- La2CuIrO6 (C2/m, monoclinic): HSE06 maximum absolute site-projected moment within Cu spheres 0.74 μ_B, maximum absolute site-projected moment within Ir spheres 0.54 μ_B, maximum absolute site-projected moment within O spheres 0.12 μ_B; vs experiment: La2CuIrO6 (triclinic double perovskite, P-1): ordered moment 0.69 μB (for Cu, 1.6 K, neutron powder diffraction), ordered moment 0.45 μB (for Ir, 1.6 K, neutron powder diffraction)
- C14H8CuF4N4O4 (P-1, triclinic): HSE06 maximum absolute site-projected moment within Cu spheres 0.73 μ_B
- Ba3CrZr2O9 (C2/m): HSE06 maximum absolute site-projected moment within Cr spheres 1.72 μ_B
- Pb2Cu2Cl7 (C2/m, monoclinic): HSE06 maximum absolute site-projected moment within Cu spheres 0.36 μ_B, maximum absolute site-projected moment within Cl spheres 0.11 μ_B
- Ra3MnTa2O9 (P-3m1, trigonal): HSE06 maximum absolute site-projected moment within Mn spheres 4.31 μ_B
- CdMn2SnCl8 (P2/m): HSE06 maximum absolute site-projected moment within Mn spheres 4.51 μ_B
- Tl3Mg2NiF9 (P-3m1): HSE06 maximum absolute site-projected moment within Ni spheres 1.78 μ_B
- SrWF5 (C2/c, monoclinic): HSE06 maximum absolute site-projected moment within W spheres 1.45 μ_B
- SrV3O7 (Pmmn, orthorhombic): HSE06 maximum absolute site-projected moment within V spheres 0.71 μ_B
- WMo2O6 (P4_2/mnm, tetragonal): HSE06 maximum absolute site-projected moment within Mo spheres 1.61 μ_B
- Ce2UO6 (P-3m1, trigonal): HSE06 maximum absolute site-projected moment within U spheres 0.87 μ_B, maximum absolute site-projected moment within Ce spheres 0.50 μ_B
- NaAgMnCl6 (C2, monoclinic): HSE06 maximum absolute site-projected moment within Mn spheres 3.73 μ_B, maximum absolute site-projected moment within Ag spheres 0.42 μ_B
- Cs2RbMn3Cl9 (R-3m, rhombohedral): HSE06 maximum absolute site-projected moment within Mn spheres 4.48 μ_B
- Cs3Ce3SnS8 (R-3m): HSE06 maximum absolute site-projected moment within Ce spheres 0.98 μ_B
- γ-Na2UF6: HSE06 maximum absolute site-projected moment within U spheres 1.68 μ_B
- Ca2CoPdO5 (Cmc21): HSE06 maximum absolute site-projected moment within Co spheres 2.43 μ_B
- Zn2FeRh3O8 (R-3m, rhombohedral): HSE06 maximum absolute site-projected moment within Fe spheres 4.06 μ_B
- Ac3MnGa2O9 (C2/m, monoclinic): HSE06 maximum absolute site-projected moment within Mn spheres 3.30 μ_B
- VN2F4 (P2/m, monoclinic): HSE06 maximum absolute site-projected moment within V spheres 0.76 μ_B
- Ni2Fe3Ti(PO4)6 (R3): HSE06 maximum absolute site-projected moment within Fe spheres 4.03 μ_B, maximum absolute site-projected moment within Ni spheres 1.77 μ_B
- RbFeF4 (Pmmn): HSE06 maximum absolute site-projected moment within Fe spheres 4.06 μ_B, maximum absolute site-projected moment within F spheres 0.12 μ_B
- MnGaF5 (C2/c, monoclinic): HSE06 maximum absolute site-projected moment within Mn spheres 4.21 μ_B
- C6H4Cl2CuN2S (P21/m): HSE06 maximum absolute site-projected moment within Cu spheres 0.70 μ_B
- Pb2UF8 (I4/mmm, tetragonal): HSE06 maximum absolute site-projected moment within U spheres 1.72 μ_B